Simulation summary

[r²SCAN] Zr13Nb3N16 [Pm-3m]: net magnetization = 0.00 μB per atom
[a fit to the RPA's screening (on r2SCAN's bands)] AlHfF7 [P21/c]: screening parameter = 1.47 Å⁻¹
[r²SCAN] α-Na2Si2O5: average volume per atom = 13.4 Å3/atom; vs measured: Na2Si2O5 (P21/c): volume 13.09 Å³/atom (diffraction)
[r²SCAN] ThHfTa2N6 [Pmc21]: rigidity modulus = 106 GPa, Young's modulus = 276 GPa
[r²SCAN] CaMg2Zr3N6 [Fddd]: density = 5.14 g/cm³, E_compound − E_competing phases = 44 meV/atom, atomization energy per atom = 5.89 eV atom⁻¹
[r²SCAN] NaHoP4O12 [P21/c], (001) surface plane: E_surf = 0.81 J/m²
[HSE06] LiBaYS3 [Cmcm]: calculated bandgap energy = 2.77 eV
[r2SCAN+rVV10] α-Al4SiC4, (21-30) surface plane: E_surf = 2.17 J/m²